Simulation summary

1. Ga2NAs(11-20) slab (P3m1), 3.6 Å film: GGA-PBE mean NN distance 2.003 Å, slab thickness d between the centres of the outermost atoms 2.905 Å, minimum interatomic distance 1.861 Å
2. CaMg2 (P63/mmc), neutral Ca vacancy, 36-atom cell: GGA-PBEsol mean density of states in a window of roughly ±0.4 eV centred on EF 0.671 states/eV per atom
3. ZnNi3O4 (R-3m), neutral O vacancy (next to 4 Ni and 2 Zn), 32-atom cell: GGA-PBEsol mean radial shift ⟨Δr⟩ of the defect's first neighbours (negative if inward) -0.131 Å, max. displacement of host atoms 0.228 Å
4. Sb2S3 (Pnma): PBE+D3(BJ) volume 23.4 Å³/atom [measured: volume = 24.37 Å³/atom (diffraction)]